Computed values

Task: estimate the rVV10 result for Ti substituting for Sb (site 2 of 3) in GeBiSb3Se7 [P3m1] (1 in 12) (remark: doubtful: the moment doesn't fit the electron count, so bands are partly filled on this k-mesh).
Answer: computed widest band gap in the vicinity of the Fermi level 0.306 eV and computed HOMO-LUMO gap 0.000 eV

Q: What does HSE03 give for ScAl3O6 [R3]?
A: The computed widest band gap in the vicinity of the Fermi level is 6.814 eV and the computed HOMO-LUMO gap is 6.814 eV.

Task: estimate the DFT (PBEsol) result for the point defect V(Te)^× in a sheet of Al2TeSe (36-atom host supercell).
Answer: computed widest band gap in the vicinity of the Fermi level 1.126 eV and computed HOMO-LUMO gap 1.126 eV

Q: What does PBE0 give for the point defect V(In)^× in InAlS3 [R-3] (30-atom host supercell)?
A: The computed widest band gap in the vicinity of the Fermi level is 1.467 eV, the computed HOMO-LUMO gap is 0.000 eV, the net magnetic moment of the simulation cell (spin only) is 3 μB and the maximum site-projected spin moment is 0.405 μB.

In experiments on Cd0.5Zn0.5S0.5Se0.5 (wurtzite, P63mc), the band gap is 2.45 eV (film, 300 K, optical transmission).
Task: estimate the DFT (PBEsol) result for the point defect N(S) in CdZnSSe [Pmm2] (1 out of 8).
Answer: computed widest band gap in the vicinity of the Fermi level 0.792 eV and computed HOMO-LUMO gap 0.000 eV

Q: What does HSE06@PBE give for Li2BrI [P3m1]?
A: The computed widest band gap in the vicinity of the Fermi level is 5.056 eV and the computed HOMO-LUMO gap is 5.056 eV.

Experimentally, undoped Cs2LiYCl6 (Fm-3m) has a band gap of 7.5 eV (estimate from optical spectroscopy).
Task: estimate the HSEsol result for Rb substituting for Cs in elpasolite Cs2LiYCl6 [Fm-3m] (1 in 8).
Answer: computed widest band gap in the vicinity of the Fermi level 6.293 eV and computed HOMO-LUMO gap 6.293 eV

Q: What does DFT (PBEsol) give for CdZnSiO4 [I2_12_12_1]?
A: The computed widest band gap in the vicinity of the Fermi level is 2.104 eV and the computed HOMO-LUMO gap is 2.104 eV.

Measurements on WSSe (P3m1) find an optical gap of 1.9 eV (film, 1 layer, 0 K, photoluminescence).
Task: estimate the rev-vdW-DF2 result for the point defect P(S) (site 3 of 4) in WSSe [P3m1] (1 out of 12).
Answer: computed widest band gap in the vicinity of the Fermi level 0.308 eV and computed HOMO-LUMO gap 0.000 eV

In experiments on undoped CrFeO3 (alloy, R-3c), the band gap is 1.67 eV (diffuse reflectance at room temperature).
Task: estimate the PBEsol+U result for a neutral Fe-on-Cr antisite in CrFeO3 [R-3] (40-atom cell).
Answer: computed widest band gap in the vicinity of the Fermi level 1.766 eV and computed HOMO-LUMO gap 1.766 eV

Q: What does HSE06+D3(BJ) give for MgZnTe2 [P-4m2]?
A: The computed widest band gap in the vicinity of the Fermi level is 2.491 eV and the computed HOMO-LUMO gap is 2.491 eV.

Q: What does HSE06@PBE give for NaKCl2 [R-3m]?
A: The computed widest band gap in the vicinity of the Fermi level is 6.225 eV and the computed HOMO-LUMO gap is 6.225 eV.

Q: What does PBE+D3 give for the point defect Cu(Zn) in MgZnSe2 [P6_3mc] (25% Cu-doped)?
A: The computed widest band gap in the vicinity of the Fermi level is 0.698 eV and the computed HOMO-LUMO gap is 0.000 eV.

Experiment gives unstrained BAs (cubic (zinc blende), F-43m) a band gap of 1.82 eV (single crystal, 300 K, UV-visible absorption).
Q: What does PBE0 give for BAs (boron monoarsenide) [I-4m2] (biaxially strained by -0.8% in the (001) plane)?
A: The computed widest band gap in the vicinity of the Fermi level is 2.486 eV and the computed HOMO-LUMO gap is 2.486 eV.

Task: estimate the HSE06 hybrid DFT result for a neutral Ge-on-Si antisite (site 12 of 13) in Ge3Si13 [Pm] (32-atom cell).
Answer: computed widest band gap in the vicinity of the Fermi level 1.185 eV and computed HOMO-LUMO gap 1.185 eV

In experiments on undoped Mg3P2 (Ia-3), the band gap is 1.6 eV (approximate value).
Task: estimate the DFT (PBE) result for the point defect Mg(i)^× in cubic trimagnesium diphosphide (40-atom host supercell).
Answer: computed widest band gap in the vicinity of the Fermi level 1.487 eV and computed HOMO-LUMO gap 0.000 eV